{"compound": "Ta3In", "space_group": "P4/mmm, no. 123", "system": "under biaxial strain of +1.2% in the (100) plane", "method": "DFT (PBEsol)", "volume [Å³/atom]": 18.6}
{"compound": "NiRh5", "space_group": "P-6m2", "method": "PET-OMat-S (machine-learned potential)", "bulk modulus [GPa]": 228}
{"compound": "Ta2Al3Sn", "space_group": "Fmmm, no. 69", "method": "PET-OMat-S (machine-learned potential)", "remark": "doubtful: the cell and its end members may not have kept one structure", "energy of mixing from TaSn2 and TaAl2 in the I4/mcm structure [meV/atom]": 7.849}
{"compound": "ZrTiZnGa", "space_group": "I-4m2, no. 119", "method": "hybrid DFT (HSE06)", "remark": "without LO-TO splitting", "highest zone-center phonon frequency [cm-1]": 252}
{"compound": "InGa3N2As2", "space_group": "R3m", "method": "PET-MAD-S 1.6 (machine-learned potential)", "elastic constant C44 [GPa]": 35.86, "Poisson's ratio (Hill average)": 0.328, "Vickers hardness (empirical estimate) [GPa]": 5.157, "longitudinal speed of sound in a polycrystal [km/s]": 4.772, "transverse speed of sound in a polycrystal [km/s]": 2.415, "elastic Debye temperature [K]": 308.8}
{"compound": "YZrCu2Ge2", "space_group": "P-6m2", "method": "SOGGA11", "formation energy [eV/atom]": -0.75}
{"compound": "TiNiCo4", "space_group": "F-43m, no. 216", "method": "DFT (PBEsol)", "remark": "without LO-TO splitting", "highest zone-center phonon frequency [cm-1]": 420}
{"compound": "TeAsBr", "space_group": "P3m1", "method": "rVV10", "volume [Å³/atom]": 29.8}
{"compound": "In4NPAs2", "space_group": "R3m, no. 160", "system": "uniaxial strain ε = +2% along [1-100]", "method": "DFT (r2SCAN)", "mean transverse strain [%]": -0.623}
{"compound": "Sc2N", "space_group": "I41/amd, no. 141", "method": "PET-OMat-S (machine-learned potential)", "shear modulus (Hill average) [GPa]": 73.61, "Young's modulus (Hill average) [GPa]": 180.9, "elastic constant C11 [GPa]": 214.4, "elastic constant C12 [GPa]": 66.60, "elastic constant C13 [GPa]": 68.99, "elastic constant C33 [GPa]": 168.8}
{"compound": "Ba2HgO3", "space_group": "R-3m, no. 166", "method": "DFT (PBEsol)", "volume [Å³/atom]": 22.4}
{"compound": "Ta3Co2Cu", "space_group": "P-3m1, no. 164", "method": "MS1", "density of states within about 0.2 eV of the Fermi level [states/eV per atom]": 0.764}
{"compound": "InN (indium mononitride)", "space_group": "F-43m, no. 216", "system": "under biaxial strain of -1.5% in the (110) plane", "experiment": "unstrained InN (P63mc): volume 15.39 Å³/atom (diffraction)", "method": "HSE12s", "volume [Å³/atom]": 15.0}
{"compound": "2H-WS2", "space_group": "P63/mmc", "system": "+1.5% biaxial strain in the (0001) plane", "method": "r2SCAN+D3(BJ)", "strain normal to the (0001) plane [%]": -0.533}
{"compound": "ScPt2Zn", "space_group": "I4/mmm", "system": "-2.25% uniaxial strain along [100]", "method": "DFT (r2SCAN)", "lowest optical phonon at the zone centre (negative if imaginary) [cm⁻¹]": 101.5}
{"compound": "CsIO3 (caesium iodate)", "space_group": "Pmn21, no. 31", "experiment": "CsIO3 (R3m): band gap 4.2 eV (powder)", "method": "GW (G0W0 from r2SCAN)", "calculated smallest direct gap [eV]": 4.487, "median energy of the optical transitions [eV]": 9.837}